How well do first-principles methods describe HgS (P3221)?

Static dielectric constant
- calculated, DFT (PBE): 10.62
- lab: 20 (cinnabar, at 1 MHz)

Formation energy
- calculated, DFT (PBE): -0.161 eV/atom
- lab: -58.2 kJ/mol, or -0.302 eV/atom (formation enthalpy, α (cinnabar), 298 K)

Volume
- calculated, optB88-vdW: 23.27 Å³/atom
- calculated, PET-MAD-S 1.6 (machine-learned potential): 25.02 Å³/atom
- calculated, PBE+D3(BJ): 23.43 Å³/atom
- calculated, PET-OMAD-S (machine-learned potential): 23.22 Å³/atom
- calculated, PET-OMat-S (machine-learned potential): 27.76 Å³/atom
- calculated, DFT (PBE): 28.08 Å³/atom
- lab: 23.55 Å³/atom (diffraction)